First-principles data

monoclinic ZrTa2N3 [C2/m, no. 12], under 10 GPa by PBE => near-Fermi-level density of states (DOS, window half-width ≈ 0.4 eV) 0.375 states/eV per atom
V4GeSi7 [C2] by PBEsol => near-Fermi-level density of states (DOS, window half-width ≈ 0.4 eV) 0.503 states/eV per atom
tetragonal Pb2SnNbO6 [P4/mmm, no. 123], under 12 GPa by PBEsol => cell length a 5.638 angstrom, unit-cell edge length c 3.982 angstrom, theoretical density 9.474 g cm⁻³, nearest-neighbor distance averaged over all atoms 2.146 angstrom, mean Nb-site bond distance (CN = 6) 1.977 angstrom
trigonal ordered Sn0.25Ge0.25Si0.5O2 [P3, no. 143] by PBE => effective mass of electrons 0.65 m₀
trigonal ordered SnS0.5Se1.5 [P3m1, no. 156], under 4.5 GPa by HSE06 (remark: doubtful: the k-points may have missed a band edge, or a crossing of bands) => computed E_g 0.8 eV
C54 TiGe2 [Fddd, no. 70] by PBEsol => cell length a 4.994 angstrom, cell length b 8.525 angstrom, unit-cell edge length c 8.739 angstrom, theoretical density 6.896 g cm⁻³, nearest-neighbor distance averaged over all atoms 2.611 angstrom, min. Ti–1NN distance 2.611 angstrom [measured: a = 8.611, b = 5.031, c = 8.789 Å (powder XRD, on the paper's own axes), density = 6.69 g/cm³ (TiSi2 type, X-ray)]
CuInS2, two-dimensional (2D) nanosheet by PBE => average in-plane Young's modulus of the sheet 25.39 N/m
tetragonal ordered PbZr0.5Ti0.5O3 [P4mm, no. 99] by PBEsol => formation energy -2.5 eV/atom
AlN by PET-MAD-S 1.6 (machine-learned potential) => bulk elastic modulus 193 GPa [measured: bulk modulus = 200 GPa]
hexagonal Ta5MoN6 [P-6m2, no. 187] by PBEsol => volume 11 Å^3/atom
orthorhombic Si5C7 [Amm2, no. 38], under 0.5 GPa by rev-vdW-DF2 => volume 13 Å^3/atom
monoclinic In2GeSiO7 [Cm, no. 8], -2% strain applied along the [100] axis by PBEsol => cell length a 6.468 angstrom, cell length b 8.834 angstrom, unit-cell edge length c 4.871 angstrom, theoretical density 5.388 g cm⁻³, nearest-neighbor distance averaged over all atoms 1.765 angstrom, min. In–1NN distance 2.088 angstrom